| crystal | space group | case | method | remark | computed E_gap [eV] | measured |
|---|---|---|---|---|---|---|
| CuGaSeTe | I2_12_12_1 | (001) plane strained biaxially by +2% | MS2 | - | 0.41 | CuGaSeTe (I-42d): band gap = 1.4 eV (film, optical transmittance and reflectance) |
| ScTiN2 | P4/mmm | P = 10 GPa | DFT-LDA | - | 0.00 | - |
| wurtzite HgS | P63mc | on the lattice of CdS | PBE0 | doubtful: the run may have ended in a false, metastable or unconverged electronic or spin state | 0.00 | unstrained HgS (phase not stated): band gap = 2.0 eV (pigment vermilion) |
| AgBiO2 | Pmc2_1 | (001) plane strained biaxially by +1% | HSE06@PBE | doubtful: the k-points may have missed a band edge, or a crossing of bands | 1.74 | - |
| YLiS2O8 | Amm2 | P = 15 GPa | PBE0@PBE | - | 8.29 | - |
| beta-copper(I) chloride | - | (0001) plane strained biaxially by +0.5% | GW (G0W0@LDA) | - | 1.55 | unstrained CuCl (sphalerite, F-43m): band gap = 3.4 eV (4.2 K, direct) |
| zinc aluminate spinel | - | (001) plane strained biaxially by +1.5% | revPBE | - | 3.79 | - |
| AuCuCl2 | R3m | P = 1.5 GPa | DFT (PBE) | - | 0.31 | - |
| InGaSTe | Fmmm | - | AM05 | - | 0.00 | - |
| PbGeSe3 | P3m1 | +3% biaxial strain in the (0001) plane | r2SCAN+rVV10 | doubtful: it relaxed to a cell whose proportions differ from the given one's by over 8% | 0.00 | - |
| CaTaSbO6 | F-43m | - | HSE03 | - | 4.60 | - |
| Pb3Si3N8 | R3 | - | DFT (PBEsol) | - | 0.28 | - |